GeO₈Si₃ (space group Immm) | DFT-PBEsol | cell length a 5.463 Å | unit-cell edge length b 5.991 Å | c-axis lattice parameter 6.040 Å | density 4.786 g/cc | mean nearest-neighbour distance 1.778 Å
Hf₂N₄NbZr (space group P2/m), biaxial ε_∥ = -1.2%, (001) plane | DFT-PBE | cell length a 5.463 Å | unit-cell edge length b 3.153 Å | c-axis lattice parameter 5.612 Å | density 10.85 g/cc | mean nearest-neighbour distance 2.235 Å | minimum distance from Hf to its nearest neighbors 2.217 Å
Li2W2O7 (space group P-1), -2% biaxial strain in the (001) plane | DFT-r2SCAN | cell length a 4.972 Å | unit-cell edge length b 6.903 Å | c-axis lattice parameter 8.494 Å | density 6.120 g/cc | mean nearest-neighbour distance 1.827 Å | minimum distance from O to its nearest neighbors 1.735 Å; vs lab value: Li2W2O7 (P-1): a = 5.056, b = 7.05, c = 8.29 Å (single crystal, single-crystal X-ray diffraction, on the paper's own axes)
C₃Mo₃Sn₂Zr₂ (space group P3m1), at 12 GPa | DFT-PBE | cell length a 3.263 Å | c-axis lattice parameter 18.11 Å | density 7.397 g/cc | mean nearest-neighbour distance 2.241 Å | minimum distance from Zr to its nearest neighbors 2.771 Å | longest center-to-vertex distance in the Zr coordination polyhedron 3.263 Å
CdO₈TmV₃ (space group Cc) | PBE+U | cell length a 6.104 Å | unit-cell edge length b 10.62 Å | c-axis lattice parameter 10.14 Å | lattice parameter β (conventional cell) 90.60 °
Ca₃Mn₄Sn₁₃Tb₄ (space group P4/m) | DFT-PBE | cell length a 11.53 Å | c-axis lattice parameter 4.563 Å
Bi4PO4I (space group C2/m), +1% biaxial strain in the (010) plane | DFT-PBEsol | cell length a 12.82 Å | unit-cell edge length b 3.833 Å | c-axis lattice parameter 8.234 Å | density 8.995 g/cc | mean nearest-neighbour distance 2.413 Å | minimum distance from Bi to its nearest neighbors 2.209 Å
Hf₂O₆PbSn (space group Amm2) | DFT-r2SCAN | cell length a 8.167 Å | unit-cell edge length b 5.832 Å | c-axis lattice parameter 5.942 Å | density 9.139 g/cc | mean nearest-neighbour distance 2.072 Å | minimum distance from Sn to its nearest neighbors 2.154 Å